{"formula": "lead chromium iodide PbCr2I6", "sg": "C2/m", "xc": "HSE06 hybrid DFT", "largest atomic spin magnetic moment [μ_B]": 3.825}
{"formula": "sodium nickel oxide (NaNiO2)", "sg": "P2_1/c", "case": "+3% shear strain between [100] and [010]", "xc": "HSE06 hybrid DFT", "largest atomic spin magnetic moment [μ_B]": 0.894, "energy difference ΔE with respect to the unstrained lattice [meV per atom]": 1.701, "tangential stress [GPa]": 1.880, "experimental value": "unstrained NaNiO2 (monoclinic Jahn-Teller distorted layered structure, C2/m): ordered moment 1 μB (powder, for Ni, neutron diffraction)"}
{"formula": "Na2CoO2", "sg": "R-3m", "xc": "HSE06 hybrid DFT", "largest atomic spin magnetic moment [μ_B]": 2.889}
{"formula": "neodymium oxyfluoride (NdOF)", "sg": "P4/nmm", "xc": "HISS", "largest atomic spin magnetic moment [μ_B]": 2.880}
{"formula": "calcium manganese chromium selenide CaMnCr4Se8", "sg": "F-43m", "case": "+1% uniaxial strain along [111], other dimensions held", "xc": "r2SCAN meta-GGA", "largest atomic spin magnetic moment [μ_B]": 4.454, "energy difference ΔE with respect to the unstrained lattice [meV per atom]": 0.748, "uniaxial stress (tension positive) [GPa]": 1.022}
{"formula": "sodium iridium fluoride NaIrF6", "sg": "R-3", "xc": "r2SCAN meta-GGA", "remark": "doubtful: the cells may be in different spin or electronic states, so their differences needn't come from the stated change", "largest atomic spin magnetic moment [μ_B]": 1.050}
{"formula": "Ba2CrNbS4O2", "sg": "I4/mmm", "xc": "LAK", "remark": "not the ground state", "largest atomic spin magnetic moment [μ_B]": 2.866}
{"formula": "SmYO2Br2", "sg": "Imma", "xc": "r²SCAN+SOC", "largest atomic spin magnetic moment [μ_B]": 4.816, "maximum absolute site-resolved orbital moment m_orb [μ_B]": 0.404}
{"formula": "rubidium osmium fluoride RbOsF6", "sg": "R-3", "case": "on the lattice of KOsF6", "xc": "r²SCANh", "largest atomic spin magnetic moment [μ_B]": 1.702}
{"formula": "manganese metasilicate (MnSiO3)", "sg": "Pmma", "xc": "TASK", "remark": "not the ground state", "largest atomic spin magnetic moment [μ_B]": 4.602}
{"formula": "Mn3ZnS2Te2", "sg": "R3m", "case": "on the lattice of Cd3ZnS2Te2", "xc": "r2SCAN meta-GGA", "largest atomic spin magnetic moment [μ_B]": 4.601}
{"formula": "silver manganese indium telluride AgMn2InTe4", "sg": "I-42m", "xc": "PBEsol+U", "largest atomic spin magnetic moment [μ_B]": 4.548}
{"formula": "vanadium molybdenum selenide VMoSe4", "sg": "P-6m2", "xc": "PBEsol+SOC", "largest atomic spin magnetic moment [μ_B]": 0.846, "maximum absolute site-resolved orbital moment m_orb [μ_B]": 0.003}
{"formula": "scandium chromium nitride Sc2CrN3", "sg": "C2/m", "xc": "HSE06 hybrid DFT", "remark": "doubtful: the cell isn't fully relaxed", "largest atomic spin magnetic moment [μ_B]": 2.666}
{"formula": "magnesium chromium tin oxide MgCr2SnO6", "sg": "R3", "xc": "GGA-PBEsol", "largest atomic spin magnetic moment [μ_B]": 2.535}
{"formula": "Ba2Er2O5", "sg": "C2/m", "case": "+1.5% biaxial strain in the (010) plane", "xc": "r2SCAN meta-GGA", "largest atomic spin magnetic moment [μ_B]": 2.927}
{"formula": "zinc vanadium oxide ZnVO3", "sg": "Cmcm", "xc": "r2SCAN meta-GGA", "largest atomic spin magnetic moment [μ_B]": 0.794}
{"formula": "wolframite nickel tungstate", "case": "-2% biaxial strain in the (001) plane", "xc": "TASK", "remark": "not the ground state", "largest atomic spin magnetic moment [μ_B]": 1.695, "experimental value": "unstrained NiWO4 (P2/c): ordered moment 2.25 μB (single crystal, for Ni, single-crystal neutron diffraction)"}
{"formula": "Mn4S3Se", "sg": "Cm", "case": "on the lattice of Cd4S3Se", "xc": "r²SCAN+rVV10", "largest atomic spin magnetic moment [μ_B]": 4.581}
{"formula": "MnCN2", "sg": "P-6m2", "xc": "HSE06 hybrid DFT", "largest atomic spin magnetic moment [μ_B]": 4.508}
{"formula": "iron bismuth niobium oxide Fe2BiNbO6", "sg": "R3", "xc": "rVV10", "largest atomic spin magnetic moment [μ_B]": 3.512}
{"formula": "vanadium gallium fluoride VGaF6", "sg": "R-3", "xc": "HSE06 hybrid DFT", "largest atomic spin magnetic moment [μ_B]": 1.666}
{"formula": "B19 TiAu martensite", "case": "+0.5% biaxial strain in the (001) plane", "xc": "r²SCAN+SOC", "largest atomic spin magnetic moment [μ_B]": 0.890, "maximum absolute site-resolved orbital moment m_orb [μ_B]": 0.004, "experimental value": "unstrained TiAu (orthorhombic Pmma): ordered moment 0.15 μB (for Ti, neutron diffraction)"}
{"formula": "NaMnO2", "sg": "P2/c", "xc": "r2SCAN meta-GGA", "largest atomic spin magnetic moment [μ_B]": 3.373, "experimental value": "NaMnO2 (C2/m): ordered moment 2.92 μB (for Mn, neutron powder diffraction)"}